We ran r²SCAN on U4Os7Ge6 (Im-3m) and found that its site moments (U) is 1.82 μB.
When Fe2CoNi8 (C2/m) is calculated with r²SCAN, the site moments (Fe) is 3.06 μB and the site moments (Co) is 2.09 μB.
We ran r²SCAN+U on Sr6Ca2CoFe7O24 (Cmm2) and found that its site moments (Co) is 2.56 μB.
We ran r²SCAN on MnFe3Rh12 (P4/mmm) and found that its site moments (Mn) is -3.76 μB.
We ran r²SCAN on BaSr3Ag (Pm-3m) and found that its site moments (Ba) is 0.10 μB and its site moments (Ag) is -0.04 μB.
We ran r²SCAN on Sc2Zn3Al (P63/mmc) and found that its site moments (Sc) is 0.15 μB.
We ran r²SCAN+rVV10 on Na3InU3Se8 (R-3m) and found that its site moments (In) is 0.04 μB and its site moments (U) is 2.40 μB.
When KEuCuH4 (P21/m) is calculated with r²SCAN, the site moments (Eu) is 6.70 μB.
When Na4Ce3NpS8 (R-3m) is calculated with r²SCAN, the site moments (Ce) is 1.01 μB and the site moments (Np) is 3.63 μB.
When TaNbFe4 (F-43m) is calculated with r²SCAN, the site moments (Ta) is -0.27 μB, the site moments (Nb) is -0.18 μB and the site moments (Fe) is 2.45 μB.
When Na3CeNp2Te6 (C2/m) is calculated with r²SCAN+rVV10, the site moments (Ce) is 1.04 μB and the site moments (Np) is 3.85 μB.
Experiment gives CrPSe3 (C2/m) an ordered moment of 3.2 μB (for Cr, 25 K, neutron powder diffraction). We ran r²SCAN+rVV10 on CrPSe3 (Pnma) and found that its site moments (Cr) is 2.90 μB and its site moments (P) is 0.04 μB.
We ran r²SCAN+U on Cu2CrF6 (Pnnm) and found that its site moments (Cu) is -0.43 μB and its site moments (Cr) is 2.42 μB.
We ran r²SCAN+U on Cs2Ca2NpO6 (C2/m) and found that its site moments (Np) is 1.08 μB.
We ran r²SCAN+rVV10 on CsNaNp2Cl8 (C2/m) and found that its site moments (Np) is 3.67 μB.
We ran r²SCAN+rVV10 on K4FeP2S8 (P-1) and found that its site moments (Fe) is 1.94 μB.
When FeCoRhGa (F-43m) is calculated with r²SCAN, the site moments (Fe) is 3.20 μB, the site moments (Co) is 1.62 μB, the site moments (Rh) is 0.49 μB and the site moments (Ga) is -0.05 μB.
We ran r²SCAN+U on NiMoF6 (R-3) and found that its site moments (Ni) is 1.75 μB and its site moments (Mo) is -1.11 μB.
We ran r²SCAN+U on Np(SO4)2 (C2/m) and found that its site moments (Np) is 2.70 μB.
We ran r²SCAN on Y2Co15Al2 (R-3m) and found that its site moments (Y) is -0.23 μB and its site moments (Al) is -0.07 μB.
When Sr8AgZn2 (Cm) is calculated with r²SCAN, the site moments (Ag) is -0.05 μB.
We ran r²SCAN+U on BaNpCl6 (R-3) and found that its site moments (Np) is 2.88 μB.
When LiTl2MnCl6 (P-3m1) is calculated with r²SCAN+U+rVV10, the site moments (Mn) is 3.93 μB and the site moments (Cl) is -0.03 μB.
When Ni2O3 (Ia-3) is calculated with r²SCAN+U, the site moments (O) is -0.14 μB.